Calculated properties

compound & symmetry & system & method & remark & result & expt. \\
\hline
Sb2O3 & Pnma & nickel at an interstitial site (Ni_i) & r2SCAN+rVV10, against HSE06's band edges & - & depth of the donor charge transition level from the CBM 1.33 eV; acceptor level above the VBM 3.03 eV; depth of the defect's deepest level from the nearer band edge 1.80 eV & - \\
TiO2 & Pm-3m & - & DFT-r2SCAN & - & volume 13.6 Å³ per atom & TiO2 (P42/mnm): volume = 10.39 Å³/atom (300 K, diffraction) \\
Hf2N & I4_1/amd & - & DFT-r2SCAN & - & enthalpy of formation -1.32 eV/atom & - \\
GaZn3Ir4 & Im-3m & (110) slab & DFT-r2SCAN & on the IrZn side of (110), next to Ir & r2SCAN H2O(g) dissociative chemisorption barrier 0.23 eV; r2SCAN activation energy for dissociation of adsorbed H2O 0.57 eV; ETS for H2O dissociation in r2SCAN 0.23 eV & - \\
Sc4Se2S & Cmmm & - & DFT-r2SCAN & - & net magnetic moment μ 0.00 Bohr magnetons per atom & - \\
HgBi2O4 & P2_1/c & - & r2SCAN+rVV10 & - & theoretical density 9.20 g/cm^3; E_coh 3.50 eV/atom & - \\
Hf3Y2N6 & C2/m & - & DFT-HSE06 & - & theoretical band gap 1.48 eV & - \\
Zn4In8Se15S & R3m & - & DD-r2SCANH with spin-orbit coupling & - & theoretical band gap 1.35 eV & - \\